With PBEsol, we obtain for Ti_{Si}^{0} in TiSiC2 (space group P3m1, trigonal) (36-atom host supercell) a calculated widest band gap in the vicinity of the Fermi level of 1.031 eV and a calculated E_LUMO − E_HOMO of 1.031 eV.

With PBE+D3(BJ), we obtain for a 2D form of α-argentic fluoride (space group Pbca, orthorhombic) (layer count 1) a mean nearest-neighbour (NN) spacing of 2.100 Å, a vertical distance between the top and bottom atoms of 1.841 Å, a lattice parameter a of 3.946 Å and a b-axis lattice constant of 5.980 Å.

Calculations on Zn_{Li} in Li2PNO6 (space group R32, rhombohedral) (1 in every 8 substituted) with PBEsol yield a calculated widest band gap in the vicinity of the Fermi level of 2.437 eV and a calculated E_LUMO − E_HOMO of 0.000 eV.

Calculations on the (11-20) surface of BiSb (space group R3m) (8.8 Å film) with PBEsol yield an ionisation energy of 4.18 eV.

With PBEsol, we obtain for Zn3S2Te (space group R3, rhombohedral) an average volume per atom of 21.9 Å^3/atom.

Calculations on a 2D form of gamma-indium(II) selenide (2-layer) with HSE06@PBE yield a calculated E_g of 1.70 eV. In experiments on InSe (gamma, layered, R3m), the optical gap is 1.9 eV (few layers, 2 layers, photoluminescence).

Calculations on Au3Cd2 (space group C2/m, monoclinic) with PBEsol yield a ΔH_f of -0.16 eV/atom.

With r2SCAN, we obtain for K2TiWO6 (space group Amm2) (remark: doubtful: the average over energy may be far from the value at the Fermi level itself, and can even change the other way) a D(E) averaged from about 0.4 eV below to about 0.4 eV above E_F of 0.025 states/eV per atom.

Calculations on a neutral O vacancy (site 2 of 2) in hexagonal BaTiO3 (space group P63/mmc) (30-atom cell) with PBE0 (remark: doubtful: the moment doesn't fit the electron count, so bands are partly filled on this k-mesh) yield a calculated widest band gap in the vicinity of the Fermi level of 2.811 eV, a calculated E_LUMO − E_HOMO of 0.000 eV, a total spin moment m_s of the cell of 1.5 μB and a maximum site-projected spin moment of 0.212 μB. Experiment gives BaTiO3 (P4mm) a band gap of 3.3 eV (n-type).

Calculations on InAlO3 (space group C2/m, monoclinic) with PW91 (remark: doubtful) yield a directionally averaged hole effective mass (harmonic mean) of 0.774 mₑ.

Calculations on TaNbW2As8 (space group Cm, monoclinic) with LDA (remark: doubtful: it includes the strain energy of another functional's geometry) yield a ΔH_f of -0.34 eV/atom.

Calculations on a (10-10) slab of PbSnS2 (space group R-3m, rhombohedral) (7.1 Å thick) with PBE yield a CBM depth below vacuum of 4.04 eV.

With r2SCAN, we obtain for BaLi2GeS4 (space group I-42m, tetragonal) an average volume per atom of 22.6 Å^3/atom.

Calculations on a (100) slab of HgMg2SeTe2 (space group Imm2, orthorhombic) (6.7 Å thick) with PET-MAD-S 1.6+D3(BJ) (machine-learned potential) yield a surface formation energy of 0.45 J/m^2.

With r2SCAN, we obtain for Fe substituting for V in Ti2VN3 (space group I4/mmm) (1 in 5) a D(E) averaged from about 0.4 eV below to about 0.4 eV above E_F of 0.397 states/eV per atom, a near-E_F spin polarization of 0.35 %, a total spin moment m_s of the cell of 9.454 μB and a maximum site-projected spin moment of 3.315 μB.

With rev-vdW-DF2, we obtain for a (001) slab of rock-salt scandium(III) nitride (space group Fm-3m, cubic) (13.5 Å thick) (remark: doubtful: it includes the strain energy of another functional's geometry) a surface formation energy of 1.50 J/m^2.

With SevenNet-l3i5 (machine-learned potential), we obtain for SrCaMoWO8 (space group I-4) an elastic stiffness coefficient c44 of 24.13 GPa, a maximum phonon frequency at Γ (simulation cell) of 852.5 cm^-1, a formation energy referenced to the I-4 phases of SrCaW2O8 and SrCaMo2O8 of 0.005 meV/atom, a Poisson's ratio (Voigt–Reuss–Hill average) of 0.317, a longitudinal sound velocity v_l (polycrystalline) of 4.466 km s⁻¹ and an aggregate shear-wave velocity V_S of 2.313 km s⁻¹.

With PBE, we obtain for Sn_{Sb} in In2Al2As3Sb (space group R3m, rhombohedral) (1 in every 4 substituted) (remark: doubtful: the moment doesn't fit the electron count, so bands are partly filled on this k-mesh) a total spin moment m_s of the cell of 0.630 μB and a maximum site-projected spin moment of 0.208 μB.

Calculations on Al4TeSeS2 (space group P3m1, trigonal) with HSE06 yield a calculated widest band gap in the vicinity of the Fermi level of 1.048 eV and a calculated E_LUMO − E_HOMO of 1.048 eV.

With PBEsol, we obtain for a (100) slab of CaMnBi2 (space group P4/nmm, tetragonal) (9.0 Å thick) (remark: not the ground state) a net magnetization of 0.74 Bohr magnetons per atom.

With LDA, we obtain for Ti2Nb2MnFe7 (space group P3m1, trigonal) a volumetric mass density of 8.537 g/cm3, a mean nearest-neighbour (NN) spacing of 2.420 Å, a lattice parameter a of 4.647 Å, a c of 7.566 Å, a mean nearest-neighbour (NN) distance of iron for a coordination number of 6 of 2.330 Å and a mean nearest-neighbour (NN) distance of manganese for a coordination number of 6 of 2.339 Å.

With r2SCAN, we obtain for Ag_{Ti} (site 2 of 3) in ordered Zr0.25Ti0.75Si (space group Pm, monoclinic) (1 in every 12 substituted) a substitutional energy of 3.44 eV.

Calculations on a (11-20)-oriented film of BeSiP2 (ca. 11 Å thick, in the ordered crystal's own setting, outermost P sites occupied by Sb) with PBEsol+D3 yield a calculated lowest direct bandgap of 0.801 eV.

Calculations on a sheet of AlScO3 (space group P3m1) (1 layer) with PBE+D3(BJ) yield a cleavage energy E_cl of 0.96 J/m^2.

With PBEsol, we obtain for a (11-20) slab of LiSbTe2 (space group P-3m1, trigonal) (8.5 Å thick) a surface formation energy of 0.39 J/m^2.

Calculations on the (110) surface of TiMoSi4 (space group F222) (6.1 Å film) with RPBE yield a workfunction of 4.14 eV.

With LDA, we obtain for a neutral Ta vacancy in TiTaAl6 (space group P4/mmm) (32-atom cell, from the pure elements) (remark: doubtful: it includes the strain energy of another functional's geometry) an E_f of 1.80 eV.

With PBEsol, we obtain for V_{P}^{0} in InP (indium monophosphide) (32-atom host supercell) an average displacement of first-nearest-neighbor atoms away from the defect site of -0.248 Å and a maximum host-atom displacement Δr_max of 0.248 Å.

Calculations on TaW2 (space group Fmmm, orthorhombic) (-1.2% in-plane biaxial strain, (001)-oriented (pseudocubic {110})) with r2SCAN yield a D(E) averaged from about 0.4 eV below to about 0.4 eV above E_F of 0.464 states/eV per atom.

With PBEsol, we obtain for a (11-20) slab of ordered CdSe0.5Te0.5 (space group R3m, rhombohedral) (4.5 Å thick) a mean nearest-neighbour (NN) spacing of 2.610 Å, a slab thickness between the outermost nuclei of 2.957 Å and a closest atom–atom distance of 2.561 Å.

Calculations on N substituting for O (next to 1 Ga and 2 Ge) in Ga2Al2GeO8 (space group C2/m) (1 in 16) with r2SCAN yield a calculated widest band gap in the vicinity of the Fermi level of 2.070 eV and a calculated E_LUMO − E_HOMO of 2.070 eV.

With rigid-ion Morse (force field), we obtain for MgCoTi2O6 (space group R3, rhombohedral) a G_Hill of 75.45 GPa, a VRH-averaged elastic modulus E of 195.7 GPa, a maximum phonon frequency at Γ (simulation cell) of 793.1 cm^-1, a formation energy referenced to the R-3 phases of CoTiO3 and MgTiO3 of 0.020 meV/atom, a Poisson's ratio (Voigt–Reuss–Hill average) of 0.297 and a longitudinal sound velocity v_l (polycrystalline) of 7.782 km s⁻¹.